formula; symmetry; case; theory; remark; V/N [Å^3/atom]; experiment
layered Li2MnO3; C2/m; +0.8% uniaxial strain along [010]; CHGNet 0.3.0 (machine-learned potential); -; 8.7; unstrained Li2MnO3 (C2/m): volume 8.24 Å³/atom (diffraction)
hexagonal sodium antimonide; -; 1.5 GPa; CHGNet 0.3.0 (machine-learned potential); -; 27.9; Na3Sb (P63/mmc) at ambient pressure: volume 29.48 Å³/atom (diffraction)
MgCuPBr; #160; -; DFT (LDA); -; 19.5; -
SiSbCl; #156; -; DFT (LDA); -; 24.0; -
ordered Cd0.5Zn0.5O; #160; +1.5% equibiaxial strain in (10-10); DFT (r2SCAN); -; 14.0; -
CSi2; #156; -; rev-vdW-DF2; -; 12.9; -
ordered Ga0.25Al0.75N; #215; +2% equibiaxial strain in (001); WC; -; 10.9; -
baddeleyite-type hafnium oxide; -; -; DFT (PBE); -; 11.7; volume 11.53 Å³/atom (diffraction)
galena (PbS); Fm-3m; -; DFT (PBEsol); -; 25.7; volume 26.06 Å³/atom (250 K, diffraction)
zinc pyroarsenate (Zn2As2O7); #12; -; PET-OMat-S+D3(BJ) (machine-learned potential); -; 12.2; Zn2As2O7 (C2/c): volume 12.13 Å³/atom (240 K, diffraction)
PbCdS2; R3m; -; DFT (LDA); -; 28.3; -
CaMg4Y; #187; +1.6% equibiaxial strain in (0001); DFT (PBEsol); -; 26.9; -
zinc metasilicate (ZnSiO3); #12; ε_[010] = +2%, uniaxial; rigid-ion Morse (force field); doubtful: it relaxed to a cell whose proportions differ from the given one's by over 8%; 10.8; unstrained ZnSiO3 (C2/c): volume 11.05 Å³/atom (diffraction)
TaNb2CN2; #12; 8 GPa; SevenNet-l3i5 (machine-learned potential); -; 10.8; -
Hf2CN; #164; -; PET-MAD-S 1.6 (machine-learned potential); -; 12.0; -
dhcp aluminum; #194; initial symmetry P63/mmc; DFT (LDA); -; 15.8; Al (Fm-3m): volume 16.41 Å³/atom (diffraction)